Simulation summary

(11-20) CuPt-ordered GaAs0.5Sb0.5 surface, 4.2 Å film by PBE → electron affinity 3.8 eV
germanium telluride (Ibam), nanosheet, 2 layers by LDA → electron affinity 4.9 eV [observed: GeTe (R3m): electron affinity 4.2 eV (2e+20 carriers per cm³, from Al-Al2O3-GeTe junction, tunnelling)]
2H-molybdenum ditelluride (P63/mmc), nanosheet, 2 layers by LDA → electron affinity 4.1 eV [observed: MoTe2 (P63/mmc): electron affinity 4.14 eV (film, 5.6 nm, UPS valence edge combined with the Tauc gap)]
(10-10) wurtzite cadmium telluride surface, 7.9 Å film by PBEsol → electron affinity 3.9 eV [observed: CdTe (zinc blende, F-43m): electron affinity 4.3 eV]
AlIn2N3, film, in (100) orientation,, about 10 Å thick (on the ordered crystal's own axes), with Sb for the outermost In by HSE06@PBE → electron affinity 3.0 eV
(11-20) BeGeAs2 surface (R3m), 3.8 Å film by PBEsol → electron affinity 4.5 eV
ZrSSe, nanosheet by HSEsol → electron affinity 5.1 eV
Ba3P4 (Fdd2), (010) surface, 4.6 Å film by r2SCAN → electron affinity 1.6 eV
(110) zinc blende boron phosphide surface, 6.4 Å film by SCAN → electron affinity 5.1 eV
ordered Sr0.5Ca0.5H2, film, in (010) orientation,, about 14 Å thick (on the ordered crystal's own axes), with F for the outermost H by PBEsol → electron affinity 1.1 eV
(010) zirconia surface (Pnma), 8.0 Å film by BLYP → electron affinity 2.5 eV [observed: ZrO2 (phase not stated): electron affinity 2.5 eV]
(11-20) InBAs2 surface (R3m), 3.8 Å film by LDA → electron affinity 4.4 eV
rutile (titanium dioxide), (001) slab, 4.4 Å film by PBE → electron affinity 4.0 eV [observed: TiO2 (rutile, P42/mnm): electron affinity 4 eV (single crystal, vacuum-reduced n-type, derived using Au work function 4.9 eV, Au Schottky barrier height)]
(11-20) ordered Ga0.75Al0.25As surface (R3m), 8.0 Å film by r2SCAN → electron affinity 4.0 eV
(10-10) aluminum nitride surface, 8.1 Å film by PBEsol → electron affinity 3.1 eV [observed: AlN (wurtzite, P63mc): electron affinity 1.9 eV (298 K)]
(010) Zn2CdSe3 surface (Imm2), 12.5 Å film by PBE → electron affinity 4.4 eV